DFT results

In the lab, unstrained SnS (Pnma) shows a volume of 24.31 Å³/atom (diffraction). alpha-tin monosulfide (space group No. 62) (ε_[001] = +1%, uniaxial) was studied in PET-OMat-S (machine-learned potential), where its average volume per atom equals 26 Å^3/atom.

Within MS-B86bl, N2OScTa (space group No. 26) is found to have a calculated Eg (direct) of 2.140 eV.

Within SG4, RhRuTi2 (space group No. 225) is found to have a formation enthalpy of -0.7 eV atom⁻¹.

Within HSE06 hybrid DFT, Sc2TiS4 (space group Cmmm) is found to have a K0 of 82 GPa.

Within DFT (PBEsol), Br6PbRbTl (space group No. 149) (under biaxial strain of -0.75% in the (11-20) plane) is found to have an E_strain of 0.117 meV atom⁻¹ and a direction-averaged in-plane stress σip (positive for tension) of -0.062 GPa.

Within r2SCAN meta-GGA, gamma''-NbNi3 (under uniaxial strain of +1% in the [110] direction, other dimensions fixed) is found to have a density of electronic states g(E) within roughly 0.2 eV on either side of the Fermi level of 0.402 states/eV per atom, an average Fermi velocity of 4.171 10⁵ m/s, an E_strain of 1.373 meV atom⁻¹ and a uniaxial normal stress (compression negative) of 3.584 GPa.

Within PET-MAD-S 1.6 (machine-learned potential), Ca4AgAu3P4 (space group Imm2) is found to have an isotropic shear modulus μ (Hill approximation) of 37.41 GPa, a polycrystalline Young's modulus (Hill) of 95.06 GPa, a highest phonon frequency at q = 0 for the cell used in the calculation of 311.0 cm⁻¹, an enthalpy of mixing ΔH_mix from the P63/mmc end members CaAuP and CaAgP of 2.648 meV atom⁻¹, a Poisson's ratio (Voigt–Reuss–Hill average) of 0.271 and a vL (polycrystal) of 4.273 km/s.

Pt7Ni2 (space group P-31m) (+1.6% biaxial strain in the (11-20) plane) was studied in EV93, where its density of electronic states g(E) within roughly 0.2 eV on either side of the Fermi level equals 1.428 states/eV per atom, its spin polarization near the Fermi level equals -47.73 % and its highest spin magnetic moment among all atomic sites equals 1.009 μ_B.

InGa4P4Sb (space group Cm) was studied in r2SCAN meta-GGA (remark: doubtful), where its reciprocal of the direction-averaged inverse hole effective mass equals 0.189 m0.

In the lab, ZrO2 (phase not stated) shows a static permittivity of 25 (gate dielectric). Within DFT (PBEsol), zirconia (space group No. 29) is found to have a low-frequency dielectric constant of 26.

Within HISS, MoSSe3Ti (space group No. 156) (under biaxial strain of +0.8% in the (0001) plane) (remark: doubtful) is found to have a calculated Eg (direct) of 1.342 eV.

Zr2PdAl3 (space group R-3m) (-1.5% uniaxial strain along [1-100]) was studied in optB88-vdW, where its calculated VBM–CBM gap equals 0.0 eV.